B19 TiAu (Pmma), -2% biaxial strain in the (100) plane | r2SCAN | lattice constant a: 4.670 Å | lattice constant b: 2.902 Å | lattice constant c: 4.842 Å | density: 12.39 g/cm³ | mean distance to the nearest neighbour: 2.806 Å | shortest distance from Ti to its first shell of neighbours: 2.806 Å [lab value: TiAu (orthorhombic Pmma): a = 4.632, c = 4.886 Å (300 K, x-ray diffraction, on the paper's own axes)]
BaSrAgBi (F-43m), +3% biaxial strain in the (111) plane | HISS | calculated smallest direct gap: 0.506 eV | energy relative to the unstrained cell: 10.73 meV/atom | mean in-plane stress, positive in tension: 1.553 GPa
ordered Ta0.5Nb1.5Ru3 (Amm2) | r2SCAN | formation energy: -0.21 eV/atom
zirconia (R-3m) | r²SCAN+D3(BJ) | volume: 13.5 Å³/atom [lab value: ZrO2 (P21/c): volume 11.88 Å³/atom (diffraction)]
Ba4Hf3PbO12 (P4/mmm) | M06-2X | calculated smallest direct gap: 5.927 eV
NiCuSn4 (P4/mmm), +1.2% shear strain between [110] and [001] | SevenNet-0 (machine-learned potential) | energy relative to the unstrained cell: 0.098 meV/atom | shear stress: 0.117 GPa
BaSr2CaTe4 (Cmmm) | PBEsol+D3(BJ)-ATM (remark: doubtful) | electron effective mass: 0.33 m_e
Ti2WNi (Fm-3m), uniaxial strain ε = +1.5% along [001] | r2SCAN | density: 9.617 g/cm³ | mean distance to the nearest neighbour: 2.667 Å | shortest distance from Ti to its first shell of neighbours: 2.667 Å | longest distance from Ti to its first shell of neighbours: 2.667 Å | mean transverse strain: -0.432 %
Ni2In-type calcium hydride, P63/mmc starting geometry | RPA@r²SCAN | formation energy: -0.56 eV/atom [lab value: CaH2 (orthorhombic, Pnma): formation enthalpy -181.5 kJ/mol, or -0.627 eV/atom]
W3N (P6322) | r²SCAN+SOC | formation energy: -0.01 eV/atom
Cd2HgSeTe2 (Imm2) | Stillinger-Weber (force field) | shear modulus (Hill average): 19.95 GPa | Young's modulus (Hill average): 52.21 GPa | Poisson's ratio (Hill average): 0.309 | longitudinal speed of sound in a polycrystal: 3.305 km/s | transverse speed of sound in a polycrystal: 1.738 km/s | elastic Debye temperature: 182.6 K
FrRbTiCl6 (F-43m), lattice parameters set to FrCsTiCl6 values | r2SCAN | calculated band gap: 2.56 eV
WPdPt (Cmcm), biaxial ε∥ = +3.6%, (100) plane | EAM (force field) (remark: without LO-TO splitting) | highest zone-center phonon: 144 cm-1
o-hafnium oxide (Pca21), uniaxial strain ε = -4.5% along [001] | HSE06 | calculated band gap: 6.08 eV [lab value: unstrained HfO2 (phase not stated): band gap 5.68 eV]
YInSSe (R3m) | mTASK | electron effective mass: 0.60 m_e
Ca2SnO4 (Pbam) | PBEsol | static dielectric constant: 12.6
BaAgIn2Ge (Imm2) | optB86b-vdW | formation energy: -0.37 eV/atom
ZrSnO4 (Pc) | HSE06 | formation energy: -2.60 eV/atom
ordered In0.5Ga0.5S0.5Te0.5 (Pm), biaxial ε∥ = +2%, (001) plane | DSH | calculated band gap: 1.58 eV
PtZn2In (I-4m2) | PBEsol | bulk modulus: 132 GPa
YNiZn4 (R3m) | r2SCAN | density of states within about 0.2 eV of the Fermi level: 0.513 states/eV per atom
Cu2TlGaSe4 (I-42m) | PBEsol (remark: without LO-TO splitting) | highest zone-center phonon: 249 cm-1
Pt2Ga2Al (P-3m1) | PBEsol | bulk modulus: 157 GPa
MgHgTe2 (P3m1) | PBEsol (remark: without LO-TO splitting) | highest zone-center phonon: 242 cm-1
ordered In0.5Al0.25Ga0.25P0.5Sb0.5 (Cm), (010)-plane biaxial strain: -2.4%, cell clamped out of plane | PET-MAD-S 1.6 (machine-learned potential) | lowest optical phonon at the zone centre (negative if imaginary): 41.21 cm⁻¹
scheelite-type YVO4 (I41/a) | r2SCAN | energy relative to the I41/amd structure: 23.49 meV/atom
CoAuSn2 (P-3m1) | MACE-MPA-0 (machine-learned potential) (remark: without LO-TO splitting) | highest zone-center phonon: 197 cm-1
TaTiSi (I4/mmm) | rev-vdW-DF2 | formation energy: -0.56 eV/atom
BaCd3Te4 (Cmmm) | PBEsol | lowest optical phonon at the zone centre (negative if imaginary): -62.21 cm⁻¹
Mg2VTaN4 (P2/m) | vdW-DF-cx | density of states within about 0.2 eV of the Fermi level: 0.353 states/eV per atom | spin polarisation near the Fermi level: 48.95 % | largest spin moment on one atom: 1.169 μB
InAlSb2 (R3m), +1.5% biaxial strain in the (0001) plane, other dimensions held | PBEsol | energy relative to the unstrained cell: 4.475 meV/atom | mean in-plane stress, positive in tension: 1.637 GPa
SrZrSi2O7 (C2) | HSE06+BSE | binding energy of the lowest direct exciton: 1.441 eV | energy of the lowest bright exciton: 5.289 eV | refractive index at 589 nm with excitons: 1.895